## MgSc<sub>2</sub>Ir [P4/mmm]
mBEEF results
average volume per atom: 20.3 Å3/atom

## MgZnO2 [P3m1]
rigid-ion Morse (force field) results
average volume per atom: 11.8 Å3/atom

## Cd<sub>4</sub>IrAuIn<sub>2</sub> [P-6m2]
HSE06 hybrid DFT results
average volume per atom: 20.8 Å3/atom

## gamma''-NbNi3 [I4/mmm], +1.5% biaxial strain in the (001) plane
PET-MAD-S 1.6 (machine-learned potential) results
average volume per atom: 12.2 Å3/atom
measured: unstrained NbNi3 (I4/mmm): volume 12.14 Å³/atom (diffraction)

## Sc<sub>5</sub>GeS<sub>4</sub> [I4/m]
revTPSS results
average volume per atom: 18.2 Å3/atom

## Nb<sub>4</sub>Pd<sub>3</sub>PtSi<sub>8</sub> [I-42m]
DFT (PBEsol) results
average volume per atom: 14.9 Å3/atom

## BaCrFeP<sub>2</sub>O<sub>8</sub> [R3]
DFT (PBEsol) results
average volume per atom: 11.9 Å3/atom

## KBaP [F-43m]
PET-MAD-S 1.6 (machine-learned potential) results
average volume per atom: 36.8 Å3/atom

## L12 FePd<sub>3</sub> [Pm-3m], uniaxially strained by -0.8% along [110]
DFT (PBEsol) results
average volume per atom: 14.0 Å3/atom

## ordered SnAs<sub>0.5</sub>P<sub>0.5</sub> [Amm2]
PET-MAD-S 1.6 (machine-learned potential) results
average volume per atom: 23.6 Å3/atom

## L12 TaCo<sub>3</sub> [Pm-3m]
MS0 results
average volume per atom: 11.5 Å3/atom
measured: volume 12.36 Å³/atom (diffraction)

## ordered PtGeTe<sub>0.5</sub>Se<sub>0.5</sub> [P2<sub>1</sub>], uniaxially strained by +2% along [010]
PET-OMAD-S (machine-learned potential) results
average volume per atom: 19.6 Å3/atom

## AgCu<sub>3</sub>Zn<sub>4</sub> [P4/mmm], uniaxially strained by +1.5% along [001]
r2SCAN meta-GGA results
average volume per atom: 13.3 Å3/atom

## Cr3WTi2C6 [C2/m], -1.5% uniaxial strain along [010]
DFT (PBEsol) results
average volume per atom: 9.0 Å3/atom

## Cd<sub>3</sub>S<sub>2</sub>Te [Immm]
PET-OMAD-S (machine-learned potential) results
average volume per atom: 22.2 Å3/atom

## Y<sub>2</sub>CrMoCSi<sub>2</sub> [Cm]
PET-OMat-S (machine-learned potential) results
average volume per atom: 16.7 Å3/atom

## Co4ZnSi3 [R3], -0.8% biaxial strain in the (0001) plane
DFT (PBEsol) results
average volume per atom: 10.8 Å3/atom

## W<sub>3</sub>Si<sub>2</sub> [P4/mbm], +1% equibiaxial strain in (001)
DFT (PBEsol) results
average volume per atom: 14.3 Å3/atom

## Ca<sub>2</sub>N<sub>2</sub>Br [C2/c]
r2SCAN meta-GGA results
average volume per atom: 18.1 Å3/atom

## ordered Mg<sub>2</sub>Hf<sub>0.5</sub>Ti<sub>0.5</sub>O<sub>4</sub> [P-1]
MACE-MPA-0 (machine-learned potential) results
average volume per atom: 12.6 Å3/atom

## MnBi<sub>2</sub>FeO<sub>6</sub> [R-3]
MACE-MPA-0 (machine-learned potential) results
average volume per atom: 12.6 Å3/atom

## Cu<sub>6</sub>AuSn [P-6m2]
r2SCAN meta-GGA results
average volume per atom: 13.5 Å3/atom

## Cr<sub>3</sub>Al<sub>4</sub> [I4/mmm]
SCAN results
average volume per atom: 13.3 Å3/atom

## Ca3Cd2Ge4 [C2/m]
DFT (PBEsol) results
average volume per atom: 22.7 Å3/atom

## Mn<sub>3</sub>IrRhSe<sub>8</sub> [Cm]
DFT (PBEsol) results
remark: not the ground state
average volume per atom: 20.8 Å3/atom

## LiMoPO [Pmma], +2.4% biaxial strain in the (100) plane
DFT (PBEsol) results
average volume per atom: 14.6 Å3/atom

## YNiAg [Pmma]
TM results
average volume per atom: 19.4 Å3/atom

## fergusonite lutetium niobate, uniaxially strained by +1% along [010]
r²SCAN+SOC results
average volume per atom: 11.9 Å3/atom

## Cs<sub>2</sub>NaFeI<sub>6</sub> [P-3m1]
r2SCAN meta-GGA results
average volume per atom: 43.4 Å3/atom

## Ba3La6CoCu2 [P-31m]
DFT (PBEsol) results
average volume per atom: 36.1 Å3/atom

## GaB2As3 [P63mc]
r2SCAN meta-GGA results
average volume per atom: 16.5 Å3/atom

## Sc3Ru2Ga [P4/mmm], +2% biaxial strain in the (001) plane
HSE06 hybrid DFT results
average volume per atom: 17.5 Å3/atom